Q: What does MACE-MPA-0 (machine-learned potential) give for LaPRu2Si in #42?
A: The mean atomic volume is 17.4 Å3/atom.

Q: What does LAK give for Pd3Ta in #194?
A: The mean atomic volume is 16.2 Å3/atom.
As measured, Pd3Ta (I4/mmm) has a volume of 15.01 Å³/atom (diffraction).

Q: What does MS-B86bl give for P5Ti4 in #87?
A: The mean atomic volume is 16.8 Å3/atom.

Task: estimate the SevenNet-l3i5 (machine-learned potential) result for BiCY3 in #194.
Answer: mean atomic volume 25.1 Å3/atom

Task: estimate the PBEsol result for AuInNb in #194.
Answer: mean atomic volume 18.3 Å3/atom

Task: estimate the r²SCAN+D3(BJ)-ATM result for Cu4Ge2S5Se in #1.
Answer: mean atomic volume 18.5 Å3/atom

Q: What does PET-MAD-S 1.6 (machine-learned potential) give for Sc4AgZn2Al in R-3m?
A: The mean atomic volume is 19.2 Å3/atom.

Task: estimate the r²SCAN+rVV10 result for CuNi3Ti2 in #164.
Answer: mean atomic volume 12.3 Å3/atom

Task: estimate the SevenNet-0 (machine-learned potential) result for AlB2-type TiB2 in P6/mmm.
Answer: mean atomic volume 8.6 Å3/atom
In experiments on it, the volume is 8.59 Å³/atom (diffraction).

Task: estimate the PBEsol result for Mn2Se4Ti in #2.
Answer: mean atomic volume 18.4 Å3/atom

Task: estimate the PBEsol result for NiRu3W2 in #1.
Answer: mean atomic volume 13.8 Å3/atom

Q: What does PBEsol give for ordered CoSe0.75S1.25 in #146?
A: The mean atomic volume is 14.0 Å3/atom.

Task: estimate the PET-OMat-S (machine-learned potential) result for Mo4Si3W in #140.
Answer: mean atomic volume 14.5 Å3/atom

Task: estimate the PBEsol result for Au2BiIn in #51.
Answer: mean atomic volume 23.7 Å3/atom

Q: What does PBEsol give for TaTcIrAl in F-43m?
A: The mean atomic volume is 14.7 Å3/atom.

Q: What does r²SCAN+D3(BJ) give for Janus SnSSe in P3m1?
A: The mean atomic volume is 24.6 Å3/atom.

Q: What does PBEsol give for Ga8Sn in #139?
A: The mean atomic volume is 19.0 Å3/atom.

Q: What does GFN1-xTB (tight binding) give for ordered Si0.375Ge0.625 in #38?
A: The mean atomic volume is 24.5 Å3/atom.

Q: What does MACE-MPA-0 (machine-learned potential) give for LaNi2BiSb in P4/nmm?
A: The mean atomic volume is 21.6 Å3/atom.

Q: What does r²SCAN give for Li2SSe2Si in #36?
A: The mean atomic volume is 21.9 Å3/atom.

Q: What does PET-OMAD-S (machine-learned potential) give for AgZn2Zr in #63?
A: The mean atomic volume is 16.5 Å3/atom.

Task: estimate the PBEsol result for Al2CaSe4 in #97.
Answer: mean atomic volume 24.3 Å3/atom

Q: What does PBEsol give for AsCs2Tl in #11?
A: The mean atomic volume is 39.6 Å3/atom.

Task: estimate the HSE06 result for HgS3Zn2 in #36.
Answer: mean atomic volume 21.8 Å3/atom